Simulation summary

HfTaNbN3 (space group P3m1) by DFT-r2SCAN => volume 11.0 Å³ per atom
Pb4Sn3S6Se (space group Cm), +1% uniaxial strain along [010] by DFT-r2SCAN => volume 26.6 Å³ per atom
TiFeN (space group P4/nmm), spins parallel by DFT-PBEsol => volume 10.0 Å³ per atom
Cd3Sn2Se2Te3 (space group C2/m) by DFT-PBEsol => volume 26.7 Å³ per atom
Co3Ni5 (space group Pmm2) by EAM (force field) => volume 11.0 Å³ per atom
CeIr3 (space group R-3m), +0.8% uniaxial strain along [11-20] by DFT-PBEsol => volume 17.5 Å³ per atom [measured: unstrained CeIr3 (R-3m): volume 17.65 Å³/atom (diffraction)]
C4H5N3O2 (space group P1), at 2 GPa by HSE06+D3 => volume 8.6 Å³ per atom [measured: C4H5N3O2 (P1) at ambient pressure: volume 9.69 Å³/atom (105 K, diffraction)]
Na2IrF6 (space group P-31m), at 5 GPa by PET-OMat-S (machine-learned potential) => volume 12.7 Å³ per atom